- MnTeO$_3$ (manganese(II) tellurite) in Pnma, at 300 K: r²SCAN+U κ$_L$ 2.4 W/(m K), lattice thermal conductivity without isotope scattering 2.4 W/(m K), phonon thermal conductivity κ$_{ph}$ in grains of size 100 nm 2.0 W/(m K), phonon thermal diffusivity 0.92 mm²/s, volumetric heat capacity at constant volume 2.57 MJ/(m³ K), heat-capacity-weighted anharmonic linewidth (% of frequency) 4.4
- ZnCa$_2$O$_3$ in Cmc2$_1$: r2SCAN mean on-site force constant Φ$_{ii}$ of Ca 164 N/m, mean on-site force constant Φ$_{ii}$ of Zn 155 N/m, mean on-site force constant Φ$_{ii}$ of O 149 N/m
- V$_6$Cu$_{11}$O$_{26}$ in P$\bar{1}$: r2SCAN V/N 11.4 Å3/atom [experiment: volume = 11.49 Å³/atom (diffraction)]
- LiMg2ReN4 in Pmn21, at 600 K: r2SCAN single-grain lattice thermal conductivity κ$_l$ (a axis, 100 nm grain) 4.5 W/(m K), κ$_L$ ∥ b (within one 100 nm grain) 4.6 W/(m K), lattice thermal conductivity κ$_L$ of an individual 100 nm crystallite along the c axis 6.3 W/(m K)
- rock-salt ScSb in Fm-3m, holes: HSE06 + SOC thermopower at 600 K for a doping level of 1e+18 cm⁻³ -11 uV/K, thermopower at 600 K for a doping level of 1e+19 cm⁻³ -11 uV/K, thermopower at 600 K for a doping level of 1e+20 cm⁻³ -10 uV/K, thermopower at 600 K for a doping level of 1e+21 cm⁻³ -2 uV/K
- Sr$_6$YAlB$_6$O$_{18}$ in R$\bar{3}$: r2SCAN per cent change in a-axis length for a unit-cell volume change of 1 per cent 0.40, percent c-axis strain at 1% volumetric strain 0.20
- TiLaSiO$_5$ in C2/c: r²SCAN+U and HSE06 static ε$_r$ 17.7
- W7MoSe16 in P-6m2, Mo 3d core level, reference: molybdenum, in space group 229: r2SCAN binding energy E$_B$ (E$_{VBM}$ = 0) 228.22 eV, core-level shift 0.32 eV, initial-state CLS 0.19 eV, screening correction to the initial-state core-level shift 0.13 eV
- Mn$_2$NiLi$_2$O$_6$ in Cmce: HSE06 optical permittivity ε$_{opt}$ 4.82, n 2.19, refractive index anisotropy (Δn) 0.671, normal-incidence reflectance below the band gap 0.140, high-frequency polarizability α$_∞$ 14.5 Å³ per formula unit
- NaB$_3$H$_8$ (sodium octahydridotriborate) in Pmn2$_1$: r2SCAN (remark: signs depend on the cell's orientation) SHG coefficient d$_{32}$ -0.42 pm/V, SHG coefficient d$_{33}$ -0.33 pm/V, SHG coefficient d$_{31}$ -0.14 pm/V
- HfSr$_2$S$_4$ in Pbam: r²SCAN+rVV10 V/N 24.6 Å3/atom
- YCuMgSe3 in P21/m: r2SCAN Y RMS displacement per axis at 298 K 0.093 angstrom, Cu RMS displacement per axis at 298 K 0.119 angstrom, Mg RMS displacement per axis at 298 K 0.110 angstrom, Se RMS displacement per axis at 298 K 0.093 angstrom
- Mg$_2$LaSb$_2$ in P$\bar{3}$m1: r2SCAN intrinsic resistivity at 300 K 63.0 micro-ohm cm
- Ru$_2$SbAs$_3$ in Pm, at 300 K: r2SCAN frequency at which the normalised accumulated lattice thermal conductivity reaches 50% 95 cm-1, frequency at which the normalised accumulated lattice thermal conductivity reaches 90% 189 cm-1
- La$_3$SbO$_3$ in C2/m, p-type carriers: HSE06 + SOC thermopower at 600 K for a doping level of 1e+18 cm⁻³ 632 uV/K, thermopower at 600 K for a doping level of 1e+19 cm⁻³ 434 uV/K, thermopower at 600 K for a doping level of 1e+20 cm⁻³ 242 uV/K, thermopower at 600 K for a doping level of 1e+21 cm⁻³ 63 uV/K
- Mg5ZnO6 in C2/m: r2SCAN specific isochoric heat capacity c$_v$ at T = 298 K 0.797 J/(g K)